First-principles data

AlP (aluminum phosphide) [No. 136], under biaxial strain of -3% in the (100) plane by r²SCAN => lattice constant c 3.782 angstrom, mass per unit volume 2.313 g/cm³, mean nearest-neighbor separation 2.328 angstrom, shortest Al nearest-neighbour distance 2.328 angstrom, d_max from Al to its first coordination shell 2.386 angstrom, out-of-plane strain ε⊥ for the (100) orientation 2.823 %; vs experiment: unstrained AlP (F-43m): density = 2.42 g/cm³
Ca2Zn3Se4Te [No. 160] by HLE17 => hole eff. mass (directional harmonic avg.) 1.021 mₑ
BeS (beryllium sulfide) [No. 164], under biaxial strain of -2% in the (0001) plane by DD-PBE0 => computed band gap 5.15 eV; vs experiment: unstrained BeS (F-43m): band gap = 5.5 eV
Mg2LaTaSe6 [No. 148] by GGA-PBEsol => cell volume per atom 25.4 Å³/atom
Ga2TeSe [No. 160], under biaxial strain of +3% in the (0001) plane by r2SCAN+D3(BJ) => E(ε) − E(0) 14.60 meV atom⁻¹, mean in-plane stress σ∥ (positive = tensile) 2.779 GPa
Gd3KNa2S6 [No. 12] by GGA-PBEsol => ΔEf -1.89 eV/atom
K2TeSOF4 [No. 8], using the Rb2TeSOF4 cell parameters by HSE => computed band gap 3.38 eV
La2SeF2Cl2 [No. 166], +1.2% uniaxial deformation along [1-100] by TASK => computed band gap 3.85 eV
Hf2SiGe3N8 [No. 12] by HSE12s+SOC => computed band gap 1.48 eV
TeO3 [R-3c], -3% biaxial strain in the (11-20) plane by WC => computed band gap 1.81 eV; vs experiment: unstrained TeO3 (VF3-type rhombohedral (phase I, beta-TeO3), R-3c): band gap = 3.25 eV (powder)
NaYSeTe [No. 24], under biaxial strain of +0.8% in the (001) plane by r²SCAN => cell volume per atom 33.7 Å³/atom
NiAu3 [I4/mmm] by GGA-PBEsol (remark: doubtful) => average electron speed at the Fermi level 5.551 10⁵ m/s